[HSEsol] SnO (Pmn21), sheet, 1 layer: computed band gap = 3.35 eV [experiment: SnO (P4/nmm): optical gap = 4.2 eV (nanostructure, 1 layer, electron energy-loss onset)]
[B3LYP] AlIn5P3As3 (Cm): computed band gap = 1.36 eV
[DFT (PBEsol)] Ni, (0001) film, about 12 Å thick, with Co for the outermost Ni: computed band gap = 0.00 eV
[PBE0@PBE] CuPt-type In0.5Al0.5P, (11-20) face, 6.0 Å film: computed band gap = 1.88 eV [experiment: In0.5Al0.5P (zincblende random alloy, F-43m): smallest direct gap = 2.6 eV (film, low-temperature optical absorption)]
[PBE+rVV10L] In (P63/mmc), (10-10) face, 5.7 Å film: computed band gap = 0.00 eV [experiment: bulk In (phase not stated): band gap = 0 eV (a metal, no gap)]
[DFT (PBE)] ordered Mg0.5Zn0.5O (P3m1): computed band gap = 1.80 eV [experiment: Mg0.5Zn0.5O (alloy, P63mc): band gap = 4.5 eV (film)]
[HSE06+D3(BJ)] YSc3InN5 (I4mm): computed band gap = 1.18 eV
[HSE03] B2PN (Cm): computed band gap = 2.65 eV
[hybrid DFT (HSE06)] marcasite-type OsP2, (010) face, 17.7 Å film: computed band gap = 1.28 eV [experiment: OsP2 (Pnnm): optical gap = 1.2 eV (at 300 K, by optical reflectance, on a polycrystal)]
[HSE06@PBE] LiC (Immm): computed band gap = 4.68 eV
[DFT (PBE)] TaWO4 (Cmmm), (100) face, 7.0 Å film: computed band gap = 0.00 eV
[PBE+D3(BJ)] CsCd4P3 (R-3m), (11-20) face, 6.5 Å film: computed band gap = 0.35 eV
[DFT (r2SCAN)] Sr2PdO3 (Immm): computed band gap = 0.53 eV
[DFT (r2SCAN)] K2RhF6, (10-10) film, about 10 Å thick, with Na for the outermost K (remark: doubtful: the run may have ended in a false, metastable or unconverged electronic or spin state): computed band gap = 0.00 eV
[LAK] In2AlP3 (I-4m2), (100) face, 8.1 Å film: computed band gap = 1.80 eV
[DFT (PBE)] ordered ZnS0.5Se0.5 (Pmc21), (010) face, 6.8 Å film: computed band gap = 1.84 eV
[DFT (r2SCAN)] β-Mn2V2O7 (C2/m): computed band gap = 0.43 eV [experiment: band gap = 1.75 eV (beta, monoclinic thortveitite-like, powder, UV-vis diffuse reflectance)]
[HSE06@PBE] MgHg2S2Se (P3m1), (11-20) face, 6.4 Å film: computed band gap = 2.14 eV
[HSEsol] InAs, (110) film, about 9 Å thick: computed band gap = 1.48 eV
[HSE06@PBE] Li2CPN (Fmm2): computed band gap = 2.93 eV
[DFT (PBEsol)] PtSnS (P213), (001) surface, 6.1 Å film: computed band gap = 0.83 eV
[DFT (PBE)] Ta2AsPO10 (C2): computed band gap = 3.75 eV
[HSE06@PBE] Cs2GeCl6 (Fm-3m), (111) face, 5.7 Å film: computed band gap = 3.80 eV
[hybrid DFT (HSE06)] WS2 (P63/mmc): computed band gap = 1.46 eV [experiment: band gap = 1.4 eV (2H, bulk, indirect)]